Simulation summary

Sb2WO6 [Aea2] (+1.5% biaxial strain in the (010) plane) was studied in PBEsol, where its mean atomic volume equals 13.6 Å3/atom. When unstrained Sb2WO6 (P-1) is measured, the volume is 14.04 Å³/atom (295 K, diffraction).
PbCdS2 [Cm] was studied in PBE, where its mean atomic volume equals 23.8 Å3/atom.
Within PBE+D3(BJ), WZrS3Se [P3m1] (-2.4% biaxial strain in the (0001) plane) is found to have a mean atomic volume of 19.2 Å3/atom.
Within GFN1-xTB (tight binding), Sn3Ge5 [P3m1] (+1.5% uniaxial strain along [11-20]) is found to have a mean atomic volume of 27.4 Å3/atom.
Cd2Nb2O7 [Fd-3m] was studied in MACE-MPA-0 (machine-learned potential), where its mean atomic volume equals 13.4 Å3/atom. In experiments on Cd2Nb2O7 (Fd-3m), the volume is 12.67 Å³/atom (diffraction).
Nb3Co20C6 [Fm-3m] was studied in PBE, where its mean atomic volume equals 9.8 Å3/atom.
Within PBE, NaSbO3 [P4/mbm] is found to have a mean atomic volume of 11.9 Å3/atom. When NaSbO3 (R-3) is measured, the volume is 12.92 Å³/atom (diffraction).
Within PET-OMat-S (machine-learned potential), ordered AlP0.875Sb0.125 [Cm] is found to have a mean atomic volume of 21.9 Å3/atom.